Simulation summary

Task: estimate the r2SCAN meta-GGA result for Sc3As2Te [P63/mmc, #194].
Answer: calculated band gap 0.00 eV

Task: estimate the rMS-RPBEl result for Sn4GeSiC2 [Pm] (+1.5% uniaxial strain along [100]).
Answer: calculated band gap 0.00 eV

Q: What does OFR2 give for G-phase Al12Mn (at a pressure of 10 GPa)?
A: The volume is 14.3 Å³ per atom.

Task: estimate the PET-OMAD-S (machine-learned potential) result for PbCdSnS3 [P3m1].
Answer: volume 22.9 Å³ per atom

Task: estimate the r²SCAN0 result for AgS2TaO7 [Cmcm, #63] (biaxially strained by +1.6% in the (100) plane).
Answer: calculated smallest direct gap 4.610 eV

Q: What does PET-OMat-S (machine-learned potential) give for cubic double perovskite WNiSr2O6?
A: The volume is 12.8 Å³ per atom.
When WNiSr2O6 (I4/m) is measured, the volume is 12.22 Å³/atom (diffraction).

Q: What does r2SCAN meta-GGA give for Al3Ga2In2Sb7 [R3m, #160]?
A: The energy of formation is -0.23 eV per atom.

Task: estimate the PET-MAD-S 1.6 (machine-learned potential) result for LaYSbBi [R3m, #160] (+2% uniaxial deformation along [11-20]).
Answer: energy relative to the unstrained cell 2.037 meV/atom and uniaxial stress, positive in tension 1.025 GPa

Task: estimate the TASK result for BiSF [P3m1, #156].
Answer: onset of strong absorption (10 per μm) 3.492 eV, reflectance at 589 nm 21.02 %, refractive index at 589 nm 2.693, extinction coefficient at 589 nm 0.000, refractive index at 193 nm 2.389 and extinction coefficient at 193 nm 2.004

Task: estimate the DFT-LDA result for ordered Ag2Si0.5Ge0.5S3 [Cm, #8] (at a pressure of 6 GPa).
Answer: hole mass (harmonic mean over directions) 0.817 m_e

Q: What does SevenNet-l3i5 (machine-learned potential) give for Sn3AgAu3 [Cm, #8]?
A: The volume is 23.0 Å³ per atom.

Q: What does rSCAN give for Al3Rh2Fe [P4/mmm, #123] (applied [100]–[001] shear of +3.6%)?
A: The density of states within about 0.2 eV of the Fermi level is 0.360 states/eV per atom.

Task: estimate the MACE-MPA-0 (machine-learned potential) result for Pt2CoNiGe2 [P-4m2].
Answer: lowest optical phonon at the zone centre (negative if imaginary) 53.37 cm⁻¹

Task: estimate the DFT-LDA result for Mo3Ti [Fm-3m, #225].
Answer: calculated band gap 0.00 eV

Q: What does DFT-LDA give for CsAsO2 [P3121, #152]?
A: The mean electron mass is 0.44 electron masses.

Task: estimate the r2SCAN meta-GGA result for Cd5S4Se [R3m] (+0.5% biaxial strain in the (0001) plane).
Answer: lattice constant a 4.215 Å, lattice constant c 51.19 Å, density 4.865 g/cm³, mean distance to the nearest neighbour 2.559 Å, shortest distance from S to its first shell of neighbours 2.545 Å and longest distance from S to its first shell of neighbours 2.564 Å

Task: estimate the GGA-PBEsol result for RuLi2O3 [C2/m, #12].
Answer: volume 8.4 Å³ per atom

Q: What does PBEsol+DMFT give for TiBaSe3 [I4/mcm, #140] (lattice parameters set to BaZrSe3 values)?
A: The largest lasting moment of a d shell in the paramagnet is 0.000 μB and the largest instantaneous moment of a d shell is 1.480 μB.

Q: What does HSE06 hybrid DFT give for Sc2Ni9Ga [P4/mmm] (+1.2% biaxial strain in the (001) plane) (remark: doubtful: the cell isn't fully relaxed)?
A: The density of states within about 0.4 eV of the Fermi level is 0.301 states/eV per atom, the spin polarisation near the Fermi level is -32.95 %, the largest spin moment on one atom is 0.658 μB, the energy relative to the unstrained cell is 4.474 meV/atom and the mean in-plane stress, positive in tension is 2.167 GPa.

Q: What does r2SCAN meta-GGA give for KRb3Li4Te4 [I4mm] (-1.5% biaxial strain in the (001) plane)?
A: The mean electron mass is 0.26 electron masses.

Task: estimate the r2SCAN meta-GGA result for In2PdMg5 [I4/mmm, #139].
Answer: volume 20.1 Å³ per atom

Q: What does r2SCAN meta-GGA give for Co4Rh [I4/m] (at 4 GPa)?
A: The density of states within about 0.2 eV of the Fermi level is 0.805 states/eV per atom, the spin polarisation near the Fermi level is -65.46 % and the largest spin moment on one atom is 1.962 μB.

Q: What does SevenNet-0 (machine-learned potential) give for Mn2InN [P63/mmc] (remark: not the ground state; without LO-TO splitting)?
A: The top optical phonon is 232 cm⁻¹.

Task: estimate the PET-OMat-S (machine-learned potential) result for MnNi6Mg [P-6m2].
Answer: energy of formation -0.09 eV per atom

Q: What does GGA-PBEsol give for NbTiGe2Si2 [C2, #5] (-1.6% uniaxial deformation along [010])?
A: The volume is 14.7 Å³ per atom.

Q: What does r2SCAN meta-GGA give for LiCoBa2N [P4/mmm, #123] (lattice parameters set to Ba2CoAgN values)?
A: The bulk modulus is 52 GPa.

Task: estimate the HSE06 hybrid DFT result for RuCoNi2Si8 [R-3m] (-3% uniaxial strain along [1-100]).
Answer: density of states within about 0.4 eV of the Fermi level 0.208 states/eV per atom

Q: What does r²SCAN+D3(BJ) give for PbH3BrClF [Pnma] (at 4 GPa) (remark: without LO-TO splitting)?
A: The top optical phonon is 1978 cm⁻¹.

Q: What does rev-vdW-DF2 give for Ge3S2Te4 [P3m1, #156] (under biaxial strain of +1% in the (0001) plane, other dimensions fixed)?
A: The density of states within about 0.2 eV of the Fermi level is 0.783 states/eV per atom, the energy relative to the unstrained cell is 1.904 meV/atom and the mean in-plane stress, positive in tension is 1.115 GPa.

Task: estimate the r2SCAN meta-GGA result for Ru2SrSe6 [P-31m, #162].
Answer: bulk modulus 77 GPa

Task: estimate the PET-OMat-S (machine-learned potential) result for Zn4Ru2Y3 [C2/m, #12].
Answer: shear modulus (Hill average) 27.49 GPa, Young's modulus (Hill average) 73.28 GPa, Poisson's ratio (Hill average) 0.333, longitudinal speed of sound in a polycrystal 4.011 km/s, transverse speed of sound in a polycrystal 2.007 km/s and elastic Debye temperature 248.0 K

Task: estimate the SCAN+rVV10 result for Pt3Se2 [R32].
Answer: volume 18.0 Å³ per atom